Simulation summary

## Mg₂N₂Sr in P4mm, neutral Nᵢ center, 30-atom cell
PBE0@PBE results
calculated width of the largest electronic gap close to EF: 1.951 eV
calculated energy gap between occupied and unoccupied states: 1.951 eV
total spin magnetic moment of the cell: 1 Bohr magnetons
maximum local spin moment: 0.146 Bohr magnetons

## O₇PbTi₃ in P2₁/m
RS-DDH results
calculated width of the largest electronic gap close to EF: 3.463 eV
calculated energy gap between occupied and unoccupied states: 3.463 eV

## CuAlTe2 in I-42d, Sn substituting for Cu, 1 in 10
HSE06 results
calculated width of the largest electronic gap close to EF: 1.764 eV
calculated energy gap between occupied and unoccupied states: 0.000 eV
measured: undoped CuAlTe2 (I-42d): band gap = 2.06 eV

## CsGdMnSe₃ in Cmcm
HSE06 results
remark: not the ground state
calculated width of the largest electronic gap close to EF: 2.015 eV
calculated energy gap between occupied and unoccupied states: 2.015 eV
maximum local spin moment: 7.072 Bohr magnetons

## Au₂Ba₅O₈ in I4/mmm, neutral V_O center, 30-atom cell
r2SCAN results
calculated width of the largest electronic gap close to EF: 1.637 eV
calculated energy gap between occupied and unoccupied states: 1.637 eV

## Gd₂Ti₂O₇ (gadolinium titanate) in Fd-3m, Lu_Gd center, 1 in 8
HSE06 results
calculated width of the largest electronic gap close to EF: 4.447 eV
calculated energy gap between occupied and unoccupied states: 4.447 eV
total spin magnetic moment of the cell: 49 Bohr magnetons
maximum local spin moment: 6.835 Bohr magnetons
measured: undoped Gd2Ti2O7 (cubic pyrochlore, Fd-3m): band gap = 3.5 eV

## As₃Ga₃InP in R3m
r2SCAN results
calculated width of the largest electronic gap close to EF: 0.479 eV
calculated energy gap between occupied and unoccupied states: 0.479 eV

## GaAl4NAs4 in Cm
HSE06 results
calculated width of the largest electronic gap close to EF: 1.272 eV
calculated energy gap between occupied and unoccupied states: 1.272 eV

## KNbO₃ (potassium niobium oxide) in P4mm
DD-r2SCANH results
calculated width of the largest electronic gap close to EF: 3.369 eV
calculated energy gap between occupied and unoccupied states: 3.369 eV

## CrMgN₄Zn₂ in Pmn2₁
mBEEF results
calculated width of the largest electronic gap close to EF: 1.383 eV
calculated energy gap between occupied and unoccupied states: 1.383 eV

## UCdO4 in Cmmm, neutral O vacancy (3-fold site), 24-atom cell
PBEsol results
calculated width of the largest electronic gap close to EF: 1.627 eV
calculated energy gap between occupied and unoccupied states: 0.000 eV

## Cd₂HgS₄Zn in Pmm2
LDA results
calculated width of the largest electronic gap close to EF: 0.465 eV
calculated energy gap between occupied and unoccupied states: 0.465 eV

## Ga₄In₄Se₇Te in Pm, Pb_In center (site 1 of 4), 1 in 8
r2SCAN+D3(BJ) results
calculated width of the largest electronic gap close to EF: 0.214 eV
calculated energy gap between occupied and unoccupied states: 0.000 eV

## Al₃As₇Ga₄ in Imm2, P_As center (site 4 of 7), 1 in 14
HSE06 results
calculated width of the largest electronic gap close to EF: 1.894 eV
calculated energy gap between occupied and unoccupied states: 1.894 eV

## HfS₂ (hafnium disulphide), freestanding sheet
HISS results
calculated width of the largest electronic gap close to EF: 2.609 eV
calculated energy gap between occupied and unoccupied states: 2.609 eV

## Zn2GeSiP4 in I-4
HSE06 results
calculated width of the largest electronic gap close to EF: 1.905 eV
calculated energy gap between occupied and unoccupied states: 1.905 eV

## TaO₂F (tantalum dioxyfluoride) in Imma
DD-RSH-CAM results
calculated width of the largest electronic gap close to EF: 5.620 eV
calculated energy gap between occupied and unoccupied states: 5.620 eV
measured: TaO2F (Pm-3m): optical gap = 4.1 eV (powder, diffuse reflectance)

## Cs2BiCl5 in I4mm, neutral Cl interstitial, 32-atom cell
DD-r2SCANH results
calculated width of the largest electronic gap close to EF: 3.363 eV
calculated energy gap between occupied and unoccupied states: 2.431 eV
total spin magnetic moment of the cell: 1 Bohr magnetons
maximum local spin moment: 0.197 Bohr magnetons

## Ge₇Si₇Sn₂ in Pm, Pb_Sn center (next to 3 Ge and 1 Si), 1 in 4
HSE06 results
calculated width of the largest electronic gap close to EF: 0.316 eV
calculated energy gap between occupied and unoccupied states: 0.316 eV

## ZnAl₂Se₄ (zinc aluminum selenide) in P-42m
LC-ωPBE results
calculated width of the largest electronic gap close to EF: 7.933 eV
calculated energy gap between occupied and unoccupied states: 7.933 eV
measured: ZnAl2Se4 (phase not stated): band gap = 3.68 eV (single crystal, 10 K, direct, A exciton series limit, E||c, excitonic reflection spectra)

## Cd₅PbS₂Se₄ in Cm
DD-r2SCANH results
calculated width of the largest electronic gap close to EF: 1.862 eV
calculated energy gap between occupied and unoccupied states: 1.862 eV

## AlBaLaS₄ in P2₁/m, Zr_La center, 1 in 4
HISS results
calculated width of the largest electronic gap close to EF: 1.663 eV
calculated energy gap between occupied and unoccupied states: 1.323 eV
total spin magnetic moment of the cell: 1 Bohr magnetons
maximum local spin moment: 0.625 Bohr magnetons

## Ba3InS4Cl in I4/mcm, neutral Cl-on-S antisite, 36-atom cell
RS-DDH results
calculated width of the largest electronic gap close to EF: 2.260 eV
calculated energy gap between occupied and unoccupied states: 1.597 eV
total spin magnetic moment of the cell: 1 Bohr magnetons
maximum local spin moment: 0.200 Bohr magnetons

## Br₆Fr₂ScTl in Fm-3m
RS-DDH results
calculated width of the largest electronic gap close to EF: 5.093 eV
calculated energy gap between occupied and unoccupied states: 5.093 eV